Simulation summary

- Li2AgCl3 (space group Immm, #71), (010) face, 10.5 Å slab: revPBE calculated E_gap 3.17 eV
- α-CsCl: PBE calculated E_gap 4.91 eV [measured: band gap 8.3 eV (CsCl type, mostly low-temperature values)]
- SiO2 (space group Pna21, #33): HSE06@PBE calculated E_gap 7.54 eV [measured: SiO2 (phase not stated): band gap 9.0 eV (300 K)]
- HfNiSi (space group F-43m, #216), (110) face, 4.0 Å slab: RPBE calculated E_gap 0.23 eV
- AlOCl (space group Pmmn), sheet, 2 layers: HSE06@PBE calculated E_gap 7.48 eV
- ordered Al0.5Ga0.5N (space group Pca21, #29), (100) face, 5.5 Å slab: PBEsol calculated E_gap 2.18 eV
- ScAuGe (space group F-43m, #216), (110) face, 6.7 Å slab: HSE06 calculated E_gap 0.00 eV
- AlB3As4 (space group P-43m, #215): PW91 calculated E_gap 0.88 eV
- BiSb5Se9, two-dimensional structure: PBEsol calculated E_gap 0.52 eV
- ThSbTe (space group P4/nmm, #129), (100) face, 8.8 Å slab: r2SCAN+SOC calculated E_gap 0.52 eV
- ordered In0.6Al0.4As (space group R3m, #160): HSE03 calculated E_gap 0.85 eV
- ordered Zr0.2Ti0.8N (space group Immm, #71), (001) face, 7.6 Å slab: optB88-vdW calculated E_gap 0.00 eV
- In2GaAs3 (space group P3m1, #156), (11-20) face, 6.4 Å slab: PBE calculated E_gap 0.51 eV
- TaWMo (space group I4mm), (100) surface, 7.9 Å film: r2SCAN+rVV10 calculated E_gap 0.00 eV
- SrPtAs (space group P63/mmc, #194): PW91 calculated E_gap 0.00 eV [measured: band gap 0 eV (a metal, no gap)]
- K2TeO3 (space group P-3): PBEsol calculated E_gap 3.51 eV
- AlGaAs2 (space group Cm), (010) surface, 17.9 Å film: HSE06@PBE calculated E_gap 1.85 eV
- WTeO6 (space group R-3, #148): PBEsol calculated E_gap 1.87 eV
- HfV2H4 (space group I41/a, #88): PBE calculated E_gap 0.00 eV
- CoRhAl (space group P3m1, #156), (11-20) face, 4.0 Å slab: PBEsol calculated E_gap 0.00 eV
- antifluorite K2PtCl6, (111) face, 11.5 Å slab: HSE06@PBE calculated E_gap 3.35 eV
- HfO2, (100) film, about 9 Å thick, with Sn for the outermost Hf: HSE06@PBE calculated E_gap 1.93 eV
- ordered Mg0.75Zn0.25O (space group R-3m, #166), (11-20) face, 7.5 Å slab: HSE06 calculated E_gap 2.81 eV
- AgCuAl (space group Imm2, #44): LDA calculated E_gap 0.00 eV
- GeS (space group R3m, #160), (11-20) face, 3.8 Å slab: HSEsol (remark: doubtful: the cells may differ in a second way, such as a distortion that only some of them made, so their differences needn't come from the stated change) calculated E_gap 1.69 eV [measured: bulk GeS (phase not stated): band gap 1.65 eV (direct)]
- LiF, (001) face, 16.0 Å slab: PBE+D3(BJ) calculated E_gap 6.82 eV [measured: bulk LiF (Fm-3m): band gap 13.6 eV (direct)]
- ordered Ba0.5Sr0.5TiO3 (space group P4mm, #99): B3LYP calculated E_gap 3.59 eV [measured: Ba0.5Sr0.5TiO3 (alloy, Pm-3m): optical gap 3.05 eV (film, spin-coated at 5500 rpm on Si(100), annealed 850 C, reflectance Tauc plot)]
- Be3Zn3S4Se2 (space group Cm, #8), (010) face, 5.6 Å slab: HSE06@PBE calculated E_gap 3.34 eV
- Cd2SSe (space group P3m1), (11-20) surface, 4.2 Å film: LDA calculated E_gap 2.27 eV
- Au3AsS3 (space group R3c, #161): PBEsol calculated E_gap 1.18 eV
- Cu2O (space group Pn-3m, #224): PBEsol+D3(BJ) calculated E_gap 0.56 eV [measured: band gap 2.1 eV (298 K)]
- Al2O3 (space group R-3, #148): PBE+D3 calculated E_gap 5.64 eV [measured: Al2O3 (sapphire, R-3c): band gap 9.0 eV]